First-principles data

crystal  space group  theory  remark  result  observed
NaMn4AsTe3  P4mm  r²SCAN+rVV10  -  E_form -0.58 eV atom⁻¹  -
Cs3Sb2Br9  P-3m1  r²SCAN+rVV10  -  shear modulus 8.5 GPa; Young's modulus 22 GPa  -
orthorhombic NaNiRuO4  Imma, no. 74  r²SCAN+U  -  computed bandgap energy 0.00 eV  -
rhombohedral La2Co3Si  R-3m, no. 166  r2SCAN  -  maximum on-site magnetic moment 0.81 μB; magnetization 0.03 T; unsigned degree of spin polarisation at E_F 1 %; FM stabilisation energy against the most favourable competing order -7 meV per magnetic atom  -
tetragonal Pt2SeI2  I-4m2, no. 119  r²SCAN+rVV10  -  net magnetic moment μ 0.00 μ_B/atom  -
hexagonal TbRhSb  P63mc, no. 186  r2SCAN  -  E_form -1.08 eV atom⁻¹  -
tetragonal MnFeVO6  P-421m, no. 113  r²SCAN+U  -  theoretical density 4.88 g/cm3  -
cubic La3Tl  Pm-3m, no. 221  r2SCAN  -  atomic volume 32.7 Å3/atom  volume 33.75 Å³/atom (diffraction)
CoS  P42/mmc  r2SCAN  -  E_form -0.21 eV atom⁻¹  CoS (P63/mmc): formation enthalpy -20.2 kcal/mol (298 K)
trigonal Rb2HfF6  P-3m1, no. 164  HSE06  -  computed bandgap energy 9.53 eV  -
cubic Rb2Hg  Fm-3m, no. 225  PBE  -  theoretical density 3.43 g/cm3; formation energy with respect to competing phases 23 meV/atom; cohesive energy 0.72 eV atom⁻¹; electronic DOS g(E_F) 0.32 per eV per atom  -
tetragonal SmBi2O4I  P4/mmm, no. 123  r²SCAN+rVV10  4f moments left out  net magnetic moment μ 0.00 μ_B/atom  -
Sr4Cu3MnO9  Pm-3n  r2SCAN  -  theoretical density 5.61 g/cm3; formation energy with respect to competing phases 46 meV/atom; cohesive energy 4.91 eV atom⁻¹  -
trigonal HfZrCu2P2  P-3m1, no. 164  r2SCAN  -  net magnetic moment μ 0.00 μ_B/atom  -
orthorhombic BaLa2S4  Pnma, no. 62  HSE06  -  atomic volume 28.0 Å3/atom  -
SrCo2As2  I4/mmm  r2SCAN  -  E_form -0.61 eV atom⁻¹  -
monoclinic Sr6Lu17AuO32  Pm, no. 6  HSE06  -  theoretical density 9.03 g/cm3; formation energy with respect to competing phases 63 meV/atom  -
TiPt2  I4/mmm  r2SCAN  -  net magnetic moment μ 0.00 μ_B/atom  -
tetragonal YNbO4  -  HSE06  -  computed direct band gap 5.64 eV  YNbO4 (C2/c): band gap 4.4 eV (transmittance)
triclinic Rb2Tl8S5  P1, no. 1  r²SCAN+rVV10  -  shear modulus 11 GPa; Young's modulus 28 GPa  -
tetragonal Mn3FeTe4  I-42m, no. 121  r²SCAN+rVV10  -  E_form -0.41 eV atom⁻¹  -
monoclinic Be9BO9N  Cm, no. 8  r2SCAN  -  E_form -2.73 eV atom⁻¹  -
orthorhombic BeFeF5  Cmc21, no. 36  r²SCANh  -  r2SCANh band gap 4.86 eV; r²SCANh direct–fundamental gap difference 0.00 eV  -
InGaTe2  C2/m  r²SCANh  -  atomic volume 34.5 Å3/atom  -
Ca7UP2  R-3m  r2SCAN  -  maximum on-site magnetic moment 2.13 μB; magnetization 0.00 T; unsigned degree of spin polarisation at E_F 0.0 %; FM stabilisation energy against the most favourable competing order -53 meV per magnetic atom  -
hexagonal Nb2Fe3Ga  P63/mmc, no. 194  r2SCAN  -  E_form -0.19 eV atom⁻¹  -
tetragonal VZn3  P4/mmm, no. 123  r2SCAN  -  atomic volume 13.9 Å3/atom  VZn3 (Pm-3m): volume 14.24 Å³/atom (diffraction)
cubic H2Si2O3  I213, no. 199  HSE06  -  computed direct band gap 8.29 eV  -
MoBe2C2  P63/mmc  PBE  -  theoretical density 5.65 g/cm3; formation energy with respect to competing phases -6 meV/atom; cohesive energy 6.10 eV atom⁻¹; electronic DOS g(E_F) 0.01 per eV per atom  -
orthorhombic Pd5PtBi4  Pmm2, no. 25  r2SCAN  -  B_0 110 GPa  -
orthorhombic Ba2Ni3N2  Cmce, no. 64  r2SCAN  -  E_form -0.49 eV atom⁻¹  -
rhombohedral Cu3SbSe3  R-3, no. 148  r²SCANh  -  atomic volume 21.5 Å3/atom  Cu3SbSe3 (Pnma): volume 20.70 Å³/atom (diffraction)